Simulation summary

| crystal | symmetry | case | measured | theory | remark | result |
|---|---|---|---|---|---|---|
| AgNi₂IO₆ | R3, #146 | under biaxial strain of +2% in the (0001) plane | - | DFT-r2SCAN | not the ground state | volume 11.8 Å³/atom |
| NpBr₃ (neptunium tribromide) | P6₃/m, #176 | under biaxial strain of +1.6% in the (0001) plane | - | DFT-r2SCAN | - | highest spin magnetic moment among all atomic sites 3.976 μ_B; E_strained − E_unstrained 1.219 meV atom⁻¹; mean in-plane stress σ_∥ (positive = tensile) 0.448 GPa |
| LiAgAl₂Sn₂Se₈ | Imm2, #44 | +1% axial strain in the [001] direction | - | PET-OMat-S (machine-learned potential) | - | volume 24.4 Å³/atom |
| Ir2RhCo4Ni | P4/mmm | - | - | rVV10 | doubtful | compression modulus 186 GPa |
| gamma-Cu₃Sn | Fm3̄m, #225 | - | Cu3Sn (Cmcm): volume = 14.27 Å³/atom (293 K, diffraction) | DFT-r2SCAN | - | volume 14.1 Å³/atom |
| CoAsO4 | Pnc2 | - | - | r²SCAN+rVV10 | - | volume 8.7 Å³/atom |
| Pb2SnS3 | Pmmn | - | - | DFT-r2SCAN | - | volume 26.6 Å³/atom |
| SnGe₁₁ | C222, #21 | under biaxial strain of -1% in the (010) plane | - | DFT-r2SCAN | doubtful: the gap is so narrow that the bands may be crossed or inverted | calculated E_g (direct) 0.060 eV |
| Sc₂V₂SiGe | I4mm, #107 | - | - | DFT-PBEsol | - | formation energy -0.64 eV per atom |
| RbNaBi2Ti4O12 | Amm2 | - | - | DFT-r2SCAN | doubtful: two programs disagree under PBEsol | electron effective mass m* 1.09 m_0 |
| TaW₃C₂N₂ | Cm, #8 | +1.6% axial strain in the [001] direction | - | SCAN | - | calculated E_gap 0.00 eV |
| Mn4Co3Fe | P4/mmm | - | - | DFT-PBEsol | - | compression modulus 229 GPa |
| Mn₃MoO₆ | R3̄, #148 | - | - | GW (G₀W₀@r²SCAN) | - | median photon energy hν for optical transitions 1.496 eV |
| C27H22N2O | P-1 | - | - | TASK | - | m_h* (harmonic average over directions) 2.775 m_0 |
| C₁₆H₄Br₄N₄ | P1̄, #2 | - | - | r²SCAN+D3(BJ) | doubtful | m_h* (harmonic average over directions) 0.995 m_0 |
| Ga (gallium) | R3̄m, #166 | (0001) plane strained biaxially by -2.25%, remaining dimensions unchanged | - | DFT (LDA) | - | density of states within about 0.4 eV of the Fermi energy 0.249 states/eV per atom |
| La₄IrRh₃Au₂ | Cm, #8 | +1.5% axial strain in the [100] direction | - | DFT-r2SCAN | - | cell parameter a 8.127 Å; lattice parameter b 7.834 Å; lattice parameter c 7.610 Å; calculated density 10.32 g cm⁻³; mean NN distance 2.788 Å; minimum distance from La to its nearest neighbors 2.891 Å |
| NaLiRaSnTe4 | I-4 | - | - | TASK | - | m_h* (harmonic average over directions) 1.026 m_0 |
| IrNi₃Ag₆Al₂ | P3m1, #156 | using the IrNi₃Cu₆Al₂ cell parameters | - | r²SCAN+rVV10 | - | density of states within about 0.4 eV of the Fermi energy 0.396 states/eV per atom |
| As₃Se₂S₂ | C2/m, #12 | - | - | DFT-r2SCAN | - | formation energy 0.06 eV per atom |
| Mo₂VS₃Se₃ | Cm, #8 | - | - | rev-vdW-DF2 | - | volume 18.8 Å³/atom |
| TaVP₂O₁₀ | P4mm, #99 | pressurized to 6 GPa | - | DFT-PBEsol | - | median photon energy hν for optical transitions 5.903 eV |
| RbKMgSnTe4 | P4222 | - | - | DFT-HSE06 | - | calculated density 4.658 g cm⁻³; mean NN distance 3.020 Å; cell parameter a 8.771 Å; lattice parameter c 7.212 Å |
| Mn₄N (tetramanganese nitride) | Pm3̄m, #221 | - | saturation moment per atom = 0.228 μB (fcc) | DFT-PBEsol | doubtful | magnetic moment per atom 0.30 Bohr magnetons per atom |